r²SCAN predicts that Ag11Sb (Cmcm) has a mean atomic volume of 18.0 Å³/atom. r²SCAN predicts that LaGaGeO5 (Pbam) has a mean atomic volume of 12.0 Å³/atom. r²SCAN gives LaRh6Ge4 (P-6m2) a mean atomic volume of 15.7 Å³/atom. r2SCAN+rVV10 gives nickel disulfide (NiS2) (C2/c) a mean atomic volume of 15.2 Å³/atom. Experimentally, NiS2 (Pa-3) has a volume of 15.33 Å³/atom (diffraction).